Simulation summary

Hf₂ZrS₂Se₄ (space group Cm) | r2SCAN+D3(BJ) | lattice constant a 13.79 Å | lattice constant b 3.719 Å | lattice constant c 8.859 Å | density 6.285 g/cm³ | mean distance to the nearest neighbour 2.594 Å | β of the conventional cell 105.6 °
PtNiCuAl (space group P4mm) | GGA-PBEsol | lattice constant a 2.956 Å | lattice constant c 5.730 Å | density 11.42 g/cm³ | mean distance to the nearest neighbour 2.486 Å
NbTiSe3Te (space group P3m1) | r2SCAN+rVV10 | lattice constant a 3.536 Å | lattice constant c 12.93 Å | density 5.994 g/cm³ | mean distance to the nearest neighbour 2.622 Å | shortest distance from Nb to its first shell of neighbours 2.587 Å | longest distance from Nb to its first shell of neighbours 2.803 Å
orthorhombic copper(II) selenide, (001) biaxial strain, ε = -1.6% | GGA-PBEsol | lattice constant a 3.801 Å | lattice constant b 6.896 Å | lattice constant c 16.96 Å | density 6.387 g/cm³ | mean distance to the nearest neighbour 2.312 Å | shortest distance from Se to its first shell of neighbours 2.233 Å; vs observed: unstrained CuSe (klockmannite, P63/mmc): density = 5.99 g/cm³ (natural mineral)
orthorhombic MnFeP (space group Pnma) | GGA-PBE | lattice constant a 5.785 Å | lattice constant b 3.513 Å | lattice constant c 6.627 Å
In₅GaN₆ (space group P3m1), under uniaxial strain of +0.5% in the [0001] direction | GGA-PBE | lattice constant a 3.519 Å | lattice constant c 17.25 Å | density 6.532 g/cm³ | mean distance to the nearest neighbour 2.127 Å | shortest distance from In to its first shell of neighbours 2.162 Å | longest distance from In to its first shell of neighbours 2.211 Å
PtNi2Cu4 (space group R3m), +2% uniaxial strain along [0001] | GGA-PBE | lattice constant a 2.604 Å | lattice constant c 44.73 Å | density 10.75 g/cm³ | mean distance to the nearest neighbour 2.556 Å | shortest distance from Cu to its first shell of neighbours 2.537 Å | longest distance from Cu to its first shell of neighbours 2.749 Å
TiCrAlC (space group P3m1), at 2 GPa | GGA-PBEsol | lattice constant a 2.909 Å | lattice constant c 26.12 Å | density 4.819 g/cm³ | mean distance to the nearest neighbour 2.169 Å | shortest distance from Al to its first shell of neighbours 2.643 Å | longest distance from Al to its first shell of neighbours 2.909 Å
Cs₂Cu₂Cl₃Br₃ (space group Cm), under uniaxial strain of +1.6% in the [010] direction | GGA-PBEsol | lattice constant a 12.53 Å | lattice constant b 7.329 Å | lattice constant c 6.170 Å | density 4.334 g/cm³ | mean distance to the nearest neighbour 2.599 Å | shortest distance from Cl to its first shell of neighbours 2.271 Å
Cd3ZnSe4 (space group P3m1), -0.75% biaxial strain in the (0001) plane | GGA-PBEsol | lattice constant a 4.185 Å | lattice constant c 13.99 Å | density 5.625 g/cm³ | mean distance to the nearest neighbour 2.557 Å | shortest distance from Zn to its first shell of neighbours 2.444 Å | longest distance from Zn to its first shell of neighbours 2.518 Å
MnNbVO₆ (space group R3) | PBE+U | lattice constant a 10.24 Å | lattice constant c 11.76 Å
WSTe (space group P6̄m2) | PBE+D3(BJ) | lattice constant a 3.307 Å | lattice constant c 12.94 Å | density 9.305 g/cm³ | mean distance to the nearest neighbour 2.569 Å
PtNi₃GeSi₃ (space group Pm), (001) biaxial strain, ε = +1.5% | GGA-PBEsol | lattice constant a 5.313 Å | lattice constant b 3.504 Å | lattice constant c 5.638 Å | density 8.356 g/cm³ | mean distance to the nearest neighbour 2.311 Å | shortest distance from Pt to its first shell of neighbours 2.375 Å
LuYNi₈B₈ (space group P4̄m2) | GGA-PBE | lattice constant a 5.030 Å | lattice constant c 6.998 Å
γ-HMnO₂ (space group P2₁/c), at 4 GPa | r²SCAN | lattice constant a 5.221 Å | lattice constant b 5.177 Å | lattice constant c 5.267 Å | density 4.489 g/cm³ | mean distance to the nearest neighbour 1.363 Å | shortest distance from H to its first shell of neighbours 1.023 Å; vs observed: HMnO2 (P21/c): a = 5.3, b = 5.278, c = 5.307 Å (on the paper's own axes); HMnO2 (manganite, P21/c) at ambient pressure: density = 4.3 g/cm³ (specific gravity)
FeAl2F9 (space group P-3m1) | GGA-PBE | lattice constant a 5.289 Å | lattice constant c 6.507 Å | density 2.958 g/cm³ | mean distance to the nearest neighbour 1.841 Å | shortest distance from Fe to its first shell of neighbours 1.952 Å | longest distance from Fe to its first shell of neighbours 1.952 Å
Mo₂STe₃ (space group P3m1), ordered, space group P3m1, 14% unlike pairs | rev-vdW-DF2 | lattice constant a 3.446 Å | lattice constant c 13.70 Å | density 7.152 g/cm³ | mean distance to the nearest neighbour 2.634 Å
W₅Co (space group Cmmm) | GGA-PBEsol | lattice constant a 3.165 Å | lattice constant b 13.01 Å | lattice constant c 4.360 Å | density 18.10 g/cm³ | mean distance to the nearest neighbour 2.651 Å | shortest distance from W to its first shell of neighbours 2.647 Å
KLiTa₂O₆ (space group R3) | GGA-PBEsol | lattice constant a 5.542 Å | lattice constant c 13.89 Å | density 6.793 g/cm³ | mean distance to the nearest neighbour 2.018 Å | shortest distance from Ta to its first shell of neighbours 1.919 Å | longest distance from Ta to its first shell of neighbours 2.071 Å
TaNbW2 (space group F-43m), at 3 GPa | GGA-PBEsol | lattice constant a 6.387 Å | density 16.36 g/cm³ | mean distance to the nearest neighbour 2.765 Å | shortest distance from Nb to its first shell of neighbours 2.765 Å | longest distance from Nb to its first shell of neighbours 2.765 Å | change in volume -1.124 %
CaFe₂Nb₂O₉ (space group Cmc2₁) | PBE+U | lattice constant a 24.22 Å | lattice constant b 5.527 Å | lattice constant c 5.502 Å
CsAuBr₂Cl (space group Cm), (100) biaxial strain, ε = +2% | GGA-PBEsol | lattice constant a 10.66 Å | lattice constant b 10.95 Å | lattice constant c 7.853 Å | density 5.364 g/cm³ | mean distance to the nearest neighbour 2.686 Å | shortest distance from Cs to its first shell of neighbours 3.761 Å
AlCu (space group R-3m), +0.5% uniaxial strain along [0001] | GGA-PBE | lattice constant a 2.778 Å | lattice constant c 12.44 Å | density 5.427 g/cm³ | mean distance to the nearest neighbour 2.621 Å | shortest distance from Al to its first shell of neighbours 2.621 Å | longest distance from Al to its first shell of neighbours 2.778 Å; vs observed: unstrained AlCu (body-centered orthorhombic): density = 5.13 g/cm³
Hf₂ZrTiSi₄ (space group Pm), (100) biaxial strain, ε = -1.5% | GGA-PBEsol | lattice constant a 5.217 Å | lattice constant b 3.672 Å | lattice constant c 6.674 Å | density 7.902 g/cm³ | mean distance to the nearest neighbour 2.524 Å | shortest distance from Hf to its first shell of neighbours 2.619 Å